First-principles data

Crystal, Space group, Case, Theory, Remark, Result, experiment
Fe6PtNi, "Fm-3m, no. 225", -, PBEsol, -, a-axis lattice constant 7.229 angstrom; mass density 10.35 g/cc; mean nearest-neighbour distance 2.556 angstrom; smallest first-neighbour distance of nickel 2.556 angstrom; first-shell Ni bond distance (max.) 2.556 angstrom, -
Fe2Pd3Pt2Ni, Amm2, -3% uniaxial strain along [010], r2SCAN, -, volume per atom 13.8 A^3/atom, -
Ti2Mo5, "C2/m, no. 12", -, PET-OMAD-S (machine-learned potential), without LO-TO splitting, maximum zone-center phonon frequency (no LO-TO splitting) 285 cm⁻¹, -
YPd4Cu2Cd, "R-3m, no. 166", -, r2SCAN, -, mass density 9.748 g/cc; mean nearest-neighbour distance 2.705 angstrom; a-axis lattice constant 4.474 angstrom; unit-cell parameter c 22.23 angstrom; average distance from the Cd site to its 8 nearest neighbors 2.715 angstrom, -
TeSe3O8, "Pm, no. 6", uniaxially strained by -1% along [010], DD-r2SCANH, -, calculated smallest direct gap 5.642 eV; 50th-percentile optical transition energy 9.106 eV, -
Mo7Co, Im-3m, -, PBEsol, -, frequency of the lowest Γ-point optical mode (negative values denote imaginary frequencies) 113.6 cm⁻¹, -
C2H6Zn, "P21/c, no. 14", -, rVV10, -, calculated smallest direct gap 4.150 eV, -
InGa4N3Sb2, "Imm2, no. 44", -, MACE-MPA-0 (machine-learned potential), without LO-TO splitting, maximum zone-center phonon frequency (no LO-TO splitting) 501 cm⁻¹, -
Se, C2221, -, rVV10, -, calculated energy band gap 0.71 eV, Se (P3121): band gap 1.8 eV (298 K)
BaCu2P2, P4/nmm, +1.5% biaxial strain in the (001) plane, r2SCAN, -, N(E) within ~0.2 eV of E_F 0.396 states/eV per atom; mean biaxial stress (tension positive) 2.130 GPa, -
Pb4SnS3Se2, I4/mmm, +2% uniaxial strain along [110], N12, -, volume per atom 27.4 A^3/atom, -
In4P2BiSb, "Pm, no. 6", -, PBEsol, -, volume per atom 30.5 A^3/atom, -
Al4Ti3C6, "R-3m, no. 166", keeping the Al4Zr3C6 lattice, PBEsol, -, N(E) within ~0.4 eV of E_F 0.196 states/eV per atom, -
WC, "P213, no. 198", -, rSCAN, -, volume per atom 10.5 A^3/atom, "WC (P-6m2): volume 10.38 Å³/atom (300 K, diffraction)"
TaNbCo2Al4, "P-4m2, no. 115", -, PBEsol+DMFT, -, maximum dynamically screened moment of a d shell in the paramagnetic state 0.168 μB; largest instantaneous d-shell moment m_inst 1.742 μB; quasiparticle mass enhancement 1.244, -
CdHg3Zn3Te7, "R3m, no. 160", "(0001)-plane biaxial strain: +2.4%, cell clamped out of plane", Stillinger-Weber (force field), -, total energy per atom referenced to zero strain 12.61 meV/atom; mean biaxial stress (tension positive) 2.570 GPa, -